Calculated properties

## KLaCr$_2$O$_6$ (P4/mmm, #123), under an applied pressure of 2 GPa
r2SCAN results
magnetic moment per atom: 0.40 μ_B/atom

## WAl5 (P6322)
WC results
density of states N(E) averaged over approximately E$_F$ ± 0.4 eV: 0.175 states/eV per atom

## RbLiSO (P3m1, #156)
revTPSS results
cell volume per atom: 23.2 A^3/atom

## AgAl (R$\bar{3}$m, #166), +2.4% biaxial (0001) strain at constant perpendicular cell length
PBEsol results
mean nearest-neighbour distance: 2.794 angstrom
shortest bond length from Ag to its first coordination sphere: 2.794 angstrom
maximum distance from Ag to its first-shell neighbors: 2.990 angstrom

## double perovskite LiLa$_2$RuO$_6$, under uniaxial strain of -0.75% in the [010] direction
PBE results
remark: not the ground state
a-axis length: 5.573 angstrom
b lattice parameter: 5.736 angstrom
c: 9.644 angstrom
density: 6.351 g/cm^3
mean nearest-neighbour distance: 2.071 angstrom
shortest bond length from Ru to its first coordination sphere: 1.968 angstrom
experiment: LiLa2RuO6 (P21/c): a = 5.553, b = 5.601 Å (295 K, powder X-ray diffraction, on the paper's own axes)

## Zr$_2$I$_3$Br$_3$ (Pm, #6), under an applied pressure of 1.5 GPa
PBE+D3(BJ) results
cell volume per atom: 31.0 A^3/atom

## γ-In2S3 (P-3m1), -1% biaxial strain in the (0001) plane
PBE+D3(BJ) results
computed minimum direct band gap: 1.095 eV
experiment: unstrained In2S3 (β, I41/amd): smallest direct gap = 2.03 eV (300 K, optical)

## ScAlGa$_2$N$_4$ (Pm, #6), shear strain of +3.6% between the [001] and [100] directions
PBEsol results
CBM effective mass: 0.26 m₀

## Al3Hf2C2N3 (Imm2)
MACE-MPA-0 (machine-learned potential) results
cell volume per atom: 10.4 A^3/atom

## CaTiO$_3$ (P4mm, #99), using the PbTiO$_3$ cell parameters
MACE-MPA-0+D3(BJ) (machine-learned potential) results
lowest zone-centre optic mode frequency (negative when imaginary): 125.5 cm-1

## GaTe, 2D form, -0.75% in-plane biaxial strain
HSE06@PBE results
computed energy gap: 2.08 eV

## LiLaO$_2$ (C2/m, #12)
SCAN results
computed energy gap: 3.53 eV

## Ga3AlO6 (Cm), +1.6% uniaxial strain along [010]
WC results
remark: doubtful
directionally averaged hole effective mass (harmonic mean): 3.669 m₀

## 3C-SiC (F$\bar{4}$3m, #216), ε$_{biax}$ = +3% in the (111) plane
EDIP (force field) results
cell volume per atom: 10.8 A^3/atom
experiment: unstrained SiC (F-43m): volume = 10.35 Å³/atom (diffraction)

## InAlP2 (Pmc21)
HSE06@PBE results
computed energy gap: 2.20 eV
experiment: Al0.5In0.5P (alloy, F-43m): smallest direct gap = 2.69 eV (film, 5 K)

## CoCuAl2 (Fm-3m)
MACE-MPA-0 (machine-learned potential) results
enthalpy of formation: -0.38 eV/atom

## Gd$_2$O$_3$ (P$\bar{4}$m2, #115)
r2SCAN results
highest spin magnetic moment among all atomic sites: 6.836 μ_B

## InBNP (P3m1, #156)
PBE0 results
computed minimum direct band gap: 1.406 eV

## In3GaTe2Se2 (F222), +2% uniaxial strain along [001]
r2SCAN results
E$_{strain}$: 1.121 meV atom⁻¹
uniaxial tensile stress (negative in compression): 0.620 GPa

## K$_2$Zn$_6$O$_7$ (P4$_2$/mnm, #136), ε$_{biax}$ = -1.5% in the (100) plane
SevenNet-l3i5 (machine-learned potential) results
E$_{strain}$: 0.989 meV atom⁻¹
direction-averaged in-plane stress σ$_{ip}$ (positive for tension): -2.057 GPa

## Pd$_5$NiGe$_3$ (Amm2, #38)
SevenNet-l3i5 (machine-learned potential) results
lowest zone-centre optic mode frequency (negative when imaginary): 33.22 cm-1

## Al6PAs2Sb3 (P3m1)
PBEsol results
bulk elastic modulus: 63 GPa

## Cs2VPbBr6 (Fm-3m)
PBEsol results
magnetic moment per atom: 0.30 μ_B/atom

## MnCoB$_2$ (Pmn2$_1$, #31), +2.4% axial strain along [001] at fixed cross-section
PBE results
computed energy gap: 0.00 eV

## TiNiCuAl (P4mm, #99)
PET-OMat-S (machine-learned potential) results
bulk elastic modulus: 134 GPa

## MgLaLuSe$_4$ (I4mm, #107)
PBE+D3 results
computed energy gap: 1.07 eV

## InSe (R3m, #160)
PBE+D3(BJ) results
enthalpy of formation: -0.49 eV/atom
experiment: formation enthalpy = -118 kJ/mol (rhombohedral, 298 K)

## Cs$_2$Sn$_2$Cl$_3$Br$_3$ (Pmmm, #47)
PET-OMat-S (machine-learned potential) results
lowest zone-centre optic mode frequency (negative when imaginary): -98.75 cm-1

## Ti$_3$C$_2$Si MAX phase, under uniaxial strain of +0.5% in the [1$\bar{1}$00] direction
PBEsol results
cell volume per atom: 11.8 A^3/atom
experiment: unstrained Ti3C2Si (P63/mmc): volume = 11.89 Å³/atom (diffraction)

## Sb$_2$Se$_2$Te, 2D form, +1.5% in-plane biaxial strain
PBE results
lowest zone-centre optic mode frequency (negative when imaginary): 50.37 cm-1

## Cr$_6$CdGe (Pm$\bar{3}$, #200)
MACE-MPA-0 (machine-learned potential) results
longitudinal sound velocity v$_l$ (polycrystalline): 5.838 km/s
transverse elastic wave velocity in the polycrystal: 2.905 km/s
elastic Debye temperature θ$_D$: 413.9 K

## Hf$_3$SnO$_8$ (Amm2, #38)
PBE results
maximum distance from Sn to its first-shell neighbors: 2.082 angstrom